Computed values

Calculations on Pt3PdGeSi3 in Pm with PET-OMat-S (machine-learned potential) yield a formation energy of -0.59 eV per atom. With DFT-r2SCAN, we obtain for matlockite-type BaFI (-0.75% axial strain in the [110] direction) a min. optical phonon freq. at Γ (imag. as negative) of 64.45 1/cm, an orientationally averaged electronic relative permittivity εr,∞ of 3.468 and a mean long-wavelength refractive index of 1.862. Calculations on NiTa2 in Fm-3m (+1.6% axial strain in the [001] direction) with PET-OMAD-S (machine-learned potential) yield a cell volume per atom of 17.1 Å³ per atom. Experimentally, unstrained NiTa2 (I4/mcm) has a volume of 15.55 Å³/atom (diffraction). Calculations on Hf3GeO8 in P-43m with DFT-PBE yield a min. optical phonon freq. at Γ (imag. as negative) of 99.43 1/cm, an orientationally averaged electronic relative permittivity εr,∞ of 4.920, a mean long-wavelength refractive index of 2.218 and a ne − no of 0.000.